C4H4CdN4O6 (P21/c): theory against experiment

Volume
- lab: 11.09 Å³/atom (150 K, diffraction)
- calculated, r²SCAN+rVV10: 10.8 Å³/atom